Computed values

PBEsol+D3(BJ) gives Cs1 Na3 P2 Rb2 in #166 a formation energy of -0.32 eV per atom.
HSE03 gives Cu1 Ga1 La1 Ni1 in #160 ([1-100] axis strained uniaxially by +1.5%) a theoretical band gap of 0.00 eV.
GW (G0W0@HSE06) gives BaO in F-43m a theoretical band gap of 3.86 eV. In the lab, BaO (Fm-3m) shows a band gap of 4.2 eV (single crystal).
DFT-PBEsol gives Bi5SbO8S in P1 a mean electronic relative permittivity of 7.279 and a long-wavelength refractive index (mean over directions) of 2.698.
DFT-PBEsol gives Ag2 Cu1 Mo2 in #107 ([001] axis strained uniaxially by +2.4%) (remark: without LO-TO splitting) a highest zone-center phonon frequency of 219 cm⁻¹.
DFT-PBEsol gives BaSi2 in P63/mmc a resistivity from phonons at 300 K (in the basal plane) of 26.60 μΩ cm, a resistivity from phonons at 300 K (along c) of 32.29 μΩ cm, an electron-phonon coupling constant λ of 0.351 and an electrons' mean free path at 300 K of 8.631 nm.
DFT-PBEsol predicts that C1 Si3 Sn6 in #160 (remark: without LO-TO splitting) has a highest zone-center phonon frequency of 695 cm⁻¹.
PBEsol+U gives Ag2 Sc1 Si2 in #139 a density of states within about 0.2 eV of the Fermi level of 0.268 states/eV per atom.
SCAN predicts that AgGaTe2 in I-42d has a volume of 30.2 Å³ per atom. Measurements on AgGaTe2 (I-42d) find a volume of 29.51 Å³/atom (diffraction).
DFT (r2SCAN) gives Ga3 Mg1 Zn2 in #65 a lowest optical phonon at the zone centre (negative if imaginary) of 72.79 cm⁻¹.
DFT (r2SCAN) predicts that Cr3 S3 Se3 V1 in #1 (remark: not the ground state) has a volume of 19.0 Å³ per atom.
DFT-PBEsol gives Al3 Pt1 Ti2 in #166 a bulk modulus of 148 GPa.
DFT (r2SCAN) gives C1 Cl1 La1 N2 in #11 a highest zone-centre vibration of the computed cell of 2061 cm⁻¹.
LDA (VWN) gives Au2 Hg1 Se1 Sn1 Te3 in #8 a theoretical band gap of 0.00 eV.
rev-vdW-DF2 predicts that Pd1 Pt1 Se1 Te3 in #8 has a density of states within about 0.4 eV of the Fermi level of 0.459 states/eV per atom.
N12 gives La1 Ti2 Zn1 in #99 a volume of 20.5 Å³ per atom.